| formula | space group | case | method | remark | result | observed |
|---|---|---|---|---|---|---|
| HfGeO4 | C2/c, monoclinic | B replacing Ge (B_Ge), 1 of 4 replaced | PBEsol | doubtful: it relaxed to a cell whose proportions differ from the given one's by over 8% | calculated widest gap near the Fermi level 3.921 eV; calculated gap between filled and empty levels 0.000 eV | - |
| AuO | I4_1/a, tetragonal | F replacing O (F_O), 1 of 16 replaced | HSE06 | - | calculated widest gap near the Fermi level 0.784 eV | - |
| GeBi4Te7 | P-3m1, trigonal | Mo replacing Ge (Mo_Ge), 1 of 4 replaced | HISS | doubtful: the moment doesn't fit the electron count, so bands are partly filled on this k-mesh | calculated widest gap near the Fermi level 1.065 eV; calculated gap between filled and empty levels 0.000 eV; net spin moment of the cell 3.002 μB; largest spin moment on one atom 2.674 μB | undoped GeBi4Te7 (P-3m1): band gap = 0.21 eV (electrical resistivity) |
| Zr3GeO8 | I-42m | Co substituting for Ge, 1 in 4 | r2SCAN+rVV10 | doubtful | calculated widest gap near the Fermi level 1.891 eV | - |
| CdI2-type SiS2 | - | Cu replacing Si (Cu_Si), 1 of 9 replaced | rev-vdW-DF2 | - | calculated widest gap near the Fermi level 0.601 eV; calculated gap between filled and empty levels 0.000 eV | - |
| Pb5Cd2Se2Te5 | Cm | As substituting for Te (site 4 of 5), 1 in 15 | r²SCAN | doubtful: the cells may differ in a second way, such as a distortion that only some of them made, so their differences needn't come from the stated change | calculated widest gap near the Fermi level 0.617 eV | - |
| Sr4IrO6 | R-3c, rhombohedral | - | r2SCAN+rVV10 | - | calculated widest gap near the Fermi level 2.485 eV; calculated gap between filled and empty levels 0.000 eV | - |
| Sb2Se2Te | R-3m, rhombohedral | Li replacing Sb (Li_Sb), 1 of 26 replaced | RS-DDH | doubtful: the k-mesh, or the interpolation on it, may be too coarse | calculated widest gap near the Fermi level 0.542 eV | - |
| chalcopyrite AgAlSe2 | - | Cd replacing Al (Cd_Al), 1 of 10 replaced | PBEsol | - | calculated widest gap near the Fermi level 0.969 eV; calculated gap between filled and empty levels 0.000 eV | undoped AgAlSe2 (I-42d): band gap = 2.55 eV |
| K2B2ZrO6 | R-3m | Ca substituting for K, 1 in 8 | revPBE0 | - | calculated widest gap near the Fermi level 4.425 eV; calculated gap between filled and empty levels 1.790 eV; net spin moment of the cell 1 μB; largest spin moment on one atom 0.500 μB | - |
| SrBi2Al2O7 | R32 | Ge substituting for Al, 1 in 8 | HSE06 | - | calculated widest gap near the Fermi level 3.671 eV; net spin moment of the cell 1 μB; largest spin moment on one atom 0.096 μB | - |
| CdAt2 | C2/m, monoclinic | Zn replacing Cd (Zn_Cd), 1 of 12 replaced | DD-PBE0 | - | calculated widest gap near the Fermi level 2.109 eV; calculated gap between filled and empty levels 2.109 eV | - |
| Sr2H3NO6 | P-62m, hexagonal | - | HSE06 | - | calculated widest gap near the Fermi level 4.746 eV; calculated gap between filled and empty levels 4.746 eV | - |
| gamma-InSe | R3m, rhombohedral | Y replacing In (Y_In) (site 1 of 2), 1 of 14 replaced | HSE06+D3(BJ) | - | calculated widest gap near the Fermi level 0.457 eV; calculated gap between filled and empty levels 0.457 eV | undoped InSe (γ, R3m): band gap = 1.25 eV (single crystal, 298 K, PL peak energy, exfoliated multilayer flake about 20 nm thick, photoluminescence) |
| PbGe2Br6 | R-3m, rhombohedral | neutral Ge interstitial (Ge_i), 36 atoms/cell | r2SCAN+rVV10 | - | calculated widest gap near the Fermi level 1.216 eV; calculated gap between filled and empty levels 0.703 eV | - |
| MgZn5Se2Te4 | P3m1, trigonal | neutral vacant Se site (Va_Se) (site 2 of 2), 36 atoms/cell | RS-DDH | - | calculated widest gap near the Fermi level 1.954 eV; calculated gap between filled and empty levels 1.954 eV | - |
| ScGa3Al2N6 | R3 | - | r2SCAN50 | - | calculated widest gap near the Fermi level 6.906 eV; calculated gap between filled and empty levels 6.906 eV | - |
| Mg4CdZnS6 | P2/m, monoclinic | Ag replacing Cd (Ag_Cd), 1 of 4 replaced | HSE06 | - | calculated widest gap near the Fermi level 1.347 eV; calculated gap between filled and empty levels 0.608 eV; net spin moment of the cell 1 μB; largest spin moment on one atom 0.267 μB | - |
| ordered In0.2Ga0.8P | R3m, rhombohedral | Zn replacing Ga (Zn_Ga) (site 2 of 4), x_Zn = 8.33% | LDA | - | calculated widest gap near the Fermi level 1.115 eV; calculated gap between filled and empty levels 0.000 eV | - |
| scheelite LaNbO4 | - | Ce replacing La (Ce_La), x_Ce = 25% | r²SCAN | - | calculated widest gap near the Fermi level 3.390 eV; calculated gap between filled and empty levels 0.986 eV | undoped LaNbO4 (monoclinic fergusonite, C2/c): band gap = 4.35 eV (powder, UV-vis diffuse reflectance) |
| Sc3In2AlN6 | P2/m, monoclinic | - | revPBE0 | - | calculated widest gap near the Fermi level 2.842 eV; calculated gap between filled and empty levels 2.842 eV | - |
| K2BaThS4 | P2/m, monoclinic | neutral vacant Ba site (Va_Ba), 32 atoms/cell | HSE06 | - | calculated widest gap near the Fermi level 2.774 eV; calculated gap between filled and empty levels 0.000 eV; net spin moment of the cell 2 μB; largest spin moment on one atom 0.340 μB | - |
| zincblende InP | F-43m, cubic | Te replacing In (Te_In), 1 of 16 replaced | r²SCAN | - | calculated widest gap near the Fermi level 0.780 eV; calculated gap between filled and empty levels 0.000 eV | undoped InP (sphalerite, F-43m): band gap = 1.35 eV (at Γ) |
| MgO | Fm-3m | Pb substituting for Mg, 1 in 27 | mBJ | - | calculated widest gap near the Fermi level 4.125 eV; calculated gap between filled and empty levels 4.125 eV | undoped MgO (Fm-3m): band gap = 7.7 eV (approximate) |
| β-Al2TiO5 | - | - | DD-r2SCANH | - | calculated widest gap near the Fermi level 6.049 eV; calculated gap between filled and empty levels 6.049 eV | - |
| RaS2 | C2/c, monoclinic | Se replacing S (Se_S), 1 of 16 replaced | B1WC | - | calculated widest gap near the Fermi level 2.657 eV; calculated gap between filled and empty levels 2.657 eV | - |
| Hg2Zn5Te7 | I-4m2 | neutral Te interstitial, 28-atom cell | DSH | - | calculated widest gap near the Fermi level 1.398 eV; calculated gap between filled and empty levels 1.398 eV | - |
| ordered CdS0.75Se0.25 | Pm, monoclinic | neutral vacant S site (Va_S) (site 3 of 3), 32 atoms/cell | HSE06 | - | calculated widest gap near the Fermi level 2.146 eV; calculated gap between filled and empty levels 2.146 eV | - |
| KNa2PO3S | Cm | neutral Na-on-K antisite, 32-atom cell | r2SCAN+rVV10 | - | calculated widest gap near the Fermi level 4.448 eV; calculated gap between filled and empty levels 4.448 eV | - |
| In5Ga3Te4Se4 | P3m1, trigonal | - | B3PW91 | - | calculated widest gap near the Fermi level 0.893 eV; calculated gap between filled and empty levels 0.893 eV | - |
| LiO2 | P21/c | neutral O vacancy (3-fold site), 24-atom cell | r2SCANh | - | calculated widest gap near the Fermi level 3.223 eV; calculated gap between filled and empty levels 1.533 eV | - |
| HfSn2Se6 | R-3 | Te substituting for Se, 1 in 24 | MS-PBEl | - | calculated widest gap near the Fermi level 0.338 eV; calculated gap between filled and empty levels 0.338 eV | - |